With r2SCAN+rVV10, we obtain for TiSn₂PtTe₈ in Cm a mean distance d_avg of the 3 nearest atoms from the Te site of 2.857 Å.
With r2SCAN meta-GGA, we obtain for AgPd₇Al₈ in Cm a mean distance d_avg of the 12 nearest atoms from the Ag site of 2.848 Å.
Calculations on C₁₀F₄N₄S₄ in P2₁/c with PET-MAD-S 1.6+D3(BJ) (machine-learned potential) yield a V/N of 14.4 Å³ per atom.
With r2SCAN+D4, we obtain for C₉H₃BCl₄F₂N₂ in P1̄ (at 3 GPa) a V/N of 11.6 Å³ per atom. Experiment gives C9H3BCl4F2N2 (P-1) at ambient pressure a volume of 13.74 Å³/atom (90 K, diffraction).
Calculations on AsS in Cmc2₁ (at 4.5 GPa) with HSE12s yield a computed band gap of 0.00 eV. In experiments on AsS (realgar, P21/c) at ambient pressure, the band gap is 2.5 eV.
With r2SCAN meta-GGA, we obtain for Sb₄MnSe₈ in R3̄m (+2.4% biaxial strain in the (0001) plane) a magnetization M of 0.31 μ_B/atom.
Calculations on AcCd2BiO6 in R3 (R3 order with 50% unlike pairs) with MACE-MPA-0 (machine-learned potential) yield an enthalpy of formation of -1.73 eV per atom.
With HSE06+D3(BJ), we obtain for C₃H₃N₃S₃ in P1̄ (at 2 GPa) a computed band gap of 2.82 eV.
With DFT-LDA, we obtain for Ba3CaW2O6F8 in P1 (remark: doubtful) a hole effective mass (harmonic mean over directions) of 3.594 m_e.
Calculations on LaFe₄Al₈ in I4/mmm (-2.25% biaxial strain in the (001) plane) with r2SCAN+rVV10 yield a magnetization M of 0.53 μ_B/atom.
With DFT-LDA, we obtain for Ti₂Nb₂WRu₃ in I4mm (remark: doubtful: it includes the strain energy of another functional's geometry) an enthalpy of formation of -0.39 eV per atom.
Calculations on Cr₆FePt₅ in Immm (on the lattice of Cr6FeCo5) with GGA-PBEsol (remark: doubtful: a control may not isolate what it is meant to, or may not be quite as described) yield a density of states N(E) averaged over approximately EF ± 0.4 eV of 1.260 states/eV per atom, a spin polarization ratio near the Fermi energy of 2.40 % and a largest single-site spin moment (m_max) of 0.327 Bohr magnetons.